We ran vdW-DF3-opt2 on LiIn (space group Fd-3m) and found that its ΔH$_f$ is -0.28 eV/atom. When CaCu5-type Ni$_5$La (space group No. 191) is calculated with r2SCAN, the C$_{44}$ is 66.4 GPa and the C$_{66}$ is 50.2 GPa. Experiment gives it a C44 of 59.9 GPa (hexagonal). When CsGeB3O7 (space group Pna21) is calculated with PBEsol, the average volume per atom is 13.8 A^3/atom. In the lab, it shows a volume of 13.69 Å³/atom (293 K, diffraction). We ran vdW-DF2 on K$_4$Si$_{23}$ clathrate and found that its average volume per atom is 21.6 A^3/atom. Measurements on it find a volume of 20.24 Å³/atom (diffraction). We ran vdW-DF-cx on W$_3$Al$_2$O$_{12}$ (space group No. 60) (remark: without LO-TO splitting) and found that its highest-frequency Γ mode without LO–TO splitting is 1036 1/cm. When spinel Cr$_2$ZnS$_4$ (space group No. 227) is calculated with r2SCAN0, the net spin moment is 0.86 μ_B/atom. Experimentally, Cr2ZnS4 (Fd-3m) has a saturation moment per atom of 0.8571 μB (single crystal, in a saturating field, 1.5 K, pulsed-field magnetisation). When KF (space group Fm-3m) is calculated with r2SCAN+rVV10, the ν$_{TO}$(Γ) is 204 1/cm. Experimentally, KF (Fm-3m) has a zone-centre TO phonon of 191.1 cm⁻¹. When rock-salt LiCl (space group Fm-3m) is calculated with PBE0, the Debye temperature is 419 K. In the lab, it shows a Debye temperature of 429 K (NaCl structure, 0 K, from elastic constants, low-temperature limit).